Simulation summary

Formula; Space group; Case; Functional; Remark; Result; measured
Cs3LuBrCl5; P1; -; r²SCAN; -; "lowest optical phonon at the zone centre (negative if imaginary) 29.80 cm⁻¹; mean electronic relative permittivity 2.502; long-wavelength refractive index (mean over directions) 1.582"; -
NaH; P6_3/mmc; -; r²SCAN; -; volume 14.0 Å³ per atom; NaH (Fm-3m): volume 14.53 Å³/atom (diffraction)
Cu2TlAlS4; I-4; -; rev-vdW-DF2; doubtful: it includes the strain energy of another functional's geometry; formation energy -0.61 eV per atom; -
PdNiSn4; P4/mmm; at the lattice parameters of PdAuSn4; r²SCAN; -; resistivity times mean free path, ρλ (along c) 14.94 10⁻¹⁶ Ω m²; -
Y3SeS2; P-3m1; -; HISS; -; calculated band gap 0.00 eV; -
Ti2CoAl3; R-3m; at 4 GPa; PBEsol+DMFT; -; "largest lasting moment of a d shell in the paramagnet 0.288 μB; largest instantaneous moment of a d shell 1.652 μB; mass enhancement of the quasiparticles 1.295"; -
VAl2; Cmmm; -; r²SCAN; -; "electron-phonon coupling constant λ 0.350; electrons' mean free path at 300 K 5.034 nm"; -
BaCa3Pb8; R32; -; r²SCAN; -; "density 7.149 g/cm³; mean distance to the nearest neighbour 3.153 Å; lattice constant a 11.20 Å; lattice constant c 12.28 Å; mean distance from the Pb site to its 3 nearest neighbours 3.034 Å"; -
Ca2MgSi3; R-3m; -; PBEsol; -; formation energy -0.34 eV per atom; -
Ti5AlC2; P-6m2; -; r²SCAN; -; "density 4.297 g/cm³; mean distance to the nearest neighbour 2.307 Å; lattice constant a 3.034 Å; lattice constant c 14.07 Å; mean distance from the Ti site to its first shell of neighbours 2.553 Å"; -
La2TiO5; Cmcm; -; PBEsol; -; hole mass (harmonic mean over directions) 1.773 m_e; -
RbAlGeBr6; P312; -; DD-RSH-CAM; -; calculated band gap 5.22 eV; -
Al3BP4; R3m; -; HSE06; -; formation energy -0.46 eV per atom; -
Al2N; R-3m; -; rVV10; -; volume 11.3 Å³ per atom; -
CaZnGa4O8; F-43m; -; LDA (VWN); -; mean electron effective mass 0.25 electron masses; -
MoSi2-type Ti2Pd; I4/mmm; -; LDA; -; lowest optical phonon at the zone centre (negative if imaginary) 161.5 cm⁻¹; -
RuIrNiAl3; P3m1; -; PBEsol; -; resistivity at 300 K 8.9 μΩ cm; -
magnetite (Fe3O4); -; at 15 GPa; CHGNet 0.3.0 (machine-learned potential); without LO-TO splitting; highest zone-center phonon frequency 679 cm⁻¹; Fe3O4 (cubic spinel (above Verwey transition), Fd-3m) at ambient pressure: highest zone-centre phonon 670 cm⁻¹ (single crystal, 150 K, polarized Raman scattering)
Ag3SbS2Te2; C2; -; PET-OMAD-S (machine-learned potential); -; bulk modulus 46 GPa; -
LiIn3; I4/mmm; -; r²SCAN; -; "density of states within about 0.2 eV of the Fermi level 0.337 states/eV per atom; mean Fermi velocity 12.16 10⁵ m/s"; -
Ru2O3; C2/c; -; HSE06; -; calculated band gap 0.00 eV; -
GaAl3P2Bi2; R3m; (0001)-plane biaxial strain: +1.5%, cell clamped out of plane; MACE-MPA-0 (machine-learned potential); without LO-TO splitting; highest zone-center phonon frequency 400 cm⁻¹; -
RbCdSbBr3Cl3; P1; -; OFR2; -; formation energy -1.24 eV per atom; -
AgCd2AlTe4; I-42m; -; r²SCAN; -; static dielectric constant 10.3; -